spinel ZnIn2O4 ((001) in-plane biaxial strain of +1%) was studied in TASK, where its theoretical Eg (direct) equals 2.651 eV.
Within LDA, inverse spinel Mg2SnO4 (space group Imma) is found to have a theoretical Eg (direct) of 2.553 eV.
A 2D form of Bi3SbTe6 (biaxially strained in plane by +3.2%) was studied in HSE06@PBE, where its theoretical Eg (direct) equals 1.449 eV.
cuprite Cu2O ((111) in-plane biaxial strain of -1.2%) was studied in r²SCANh, where its theoretical Eg (direct) equals 1.527 eV. As measured, unstrained Cu2O (cuprite, Pn-3m) has a band gap of 2.0 eV.
ordered Hg0.5Zn0.5S (space group P3m1) was studied in PBE+U, where its theoretical Eg (direct) equals 0.356 eV.
KH2PO3Te (space group Cm) was studied in PBE0@PBE, where its theoretical Eg (direct) equals 4.887 eV.
Sn3N4 (space group I-43d) was studied in HSE06@PBE, where its theoretical Eg (direct) equals 1.045 eV. Experimentally, Sn3N4 (γ, spinel, Fd-3m) has a band gap of 1.55 eV.
Within HSE06@PBE, ordered Cd0.5Zn0.5S0.5Se0.5 (space group P3m1) is found to have a theoretical Eg (direct) of 1.656 eV. Experiment gives Cd0.5Zn0.5S0.5Se0.5 (wurtzite, P63mc) a band gap of 2.45 eV (film, 300 K, optical transmission).
Within HSE06@PBE, Ga3Al3NP5 (space group Pmm2) is found to have a theoretical Eg (direct) of 1.869 eV.
Within HSE06@PBE, Zn3Se2S (space group Imm2) is found to have a theoretical Eg (direct) of 2.354 eV.
Within HSE06, anatase-type ZrO2 is found to have a theoretical Eg (direct) of 5.773 eV. When ZrO2 (monoclinic, P21/c) is measured, the smallest direct gap is 5.3 eV (electron energy loss spectroscopy).
Ga2B3P5 (space group Imm2) (+2.4% uniaxial strain along [001]) was studied in HSE06@PBE, where its theoretical Eg (direct) equals 1.566 eV.
WCr3O12 (space group Pm) (+3.6% biaxial (001) strain at constant perpendicular cell length) was studied in rev-vdW-DF2, where its theoretical Eg (direct) equals 1.159 eV.
Within r²SCAN+D3(BJ), InAl2As2Sb (space group Imm2) (uniaxial strain ∥ [001]: -3%) is found to have a theoretical Eg (direct) of 0.986 eV.
ordered Ge0.5Si0.5O2 (space group C2/m) was studied in HSE06@PBE, where its theoretical Eg (direct) equals 6.338 eV.
Se (space group P3121) was studied in PW91, where its theoretical Eg (direct) equals 0.509 eV. In the lab, it shows a smallest direct gap of 1.95 eV (at an unstated temperature).